{"formula": "Ga2 Se1 Te1", "sg": "P3m1, #156", "case": "2D slab, 3 layers thick", "lab value": "GaTe0.5Se0.5 (alloy, monoclinic, C2/m): band gap 1.8 eV (nanostructure, photoluminescence)", "xc": "PBE+D3(BJ)", "calculated smallest direct gap [eV]": 0.661}
{"formula": "Ge2 S1 Se1", "sg": "P21/m, #11", "case": "2D slab, 2 layers thick", "lab value": "bulk Ge2 S1 Se1 (alloy, Pnma): smallest direct gap 1.38 eV (polarised absorption and photoreflectance)", "xc": "LDA", "calculated smallest direct gap [eV]": 1.257}
{"formula": "Ga1 In1 Sb2", "sg": "P3m1, #156", "case": "(11-20) surface, slab thickness = 8.9 Å", "lab value": "bulk Ga0.5In0.5Sb (alloy, F-43m): band gap 0.34 eV", "xc": "r²SCAN+rVV10", "calculated smallest direct gap [eV]": 1.417}
{"formula": "lonsdaleite germanium", "case": "(10-10) surface, slab thickness 6.9 Å, H-passivated", "xc": "HSE06", "calculated smallest direct gap [eV]": 1.693}
{"formula": "zinc-blende GaP", "sg": "F-43m", "case": "(110) surface, 7.7 Å film", "lab value": "bulk GaP (F-43m): smallest direct gap 2.78 eV (298 K, at zone centre)", "xc": "PBE+D3(BJ)", "calculated smallest direct gap [eV]": 1.926}
{"formula": "S1 Sb2 Te2", "sg": "C2/m, #12", "xc": "HSE06@PBE", "calculated smallest direct gap [eV]": 0.412}
{"formula": "cuprite-type Ag2O", "sg": "Pn-3m", "case": "(111) surface, 8.0 Å film", "lab value": "bulk Ag2O (Pn-3m): band gap 1.46 eV", "xc": "r2SCAN", "calculated smallest direct gap [eV]": 0.736}
{"formula": "alpha-germanium telluride", "sg": "R3m, #160", "case": "(11-20) surface, slab thickness = 8.3 Å", "xc": "HSE06@PBE", "calculated smallest direct gap [eV]": 1.040}
{"formula": "Al1 Ga1 N2", "sg": "P3m1, #156", "case": "(11-20) surface, slab thickness = 9.5 Å", "xc": "HSE06@PBE", "calculated smallest direct gap [eV]": 3.489}
{"formula": "Na3ClI2", "sg": "P-3m1", "xc": "BLYP", "calculated smallest direct gap [eV]": 3.441}
{"formula": "zincblende boron arsenide", "lab value": "smallest direct gap 4.12 eV (zinc blende, 300 K, spectroscopic ellipsometry)", "xc": "HSE06@PBE", "calculated smallest direct gap [eV]": 4.101}
{"formula": "Ca2NH (calcium nitride hydride)", "sg": "P-3m1, #164", "xc": "PBEsol", "calculated smallest direct gap [eV]": 1.765}
{"formula": "Hf1 Se4 Zr1", "sg": "C2/m, #12", "case": "2D slab, 1L", "xc": "PBE0@PBE", "calculated smallest direct gap [eV]": 1.919}
{"formula": "HPbOCl", "sg": "C2/m", "case": "sheet, 2 layers", "xc": "PBE0@PBE", "calculated smallest direct gap [eV]": 4.563}
{"formula": "Ge1 N2 O1 Si1", "case": "(100) surface slab, slab thickness of about 10 Å, surface indexed in the ordered cell", "xc": "PBE", "calculated smallest direct gap [eV]": 3.062}
{"formula": "S8 Sn3 Zr1", "sg": "P2/m, #10", "case": "2D slab, 1L", "xc": "HSE06@PBE", "calculated smallest direct gap [eV]": 2.258}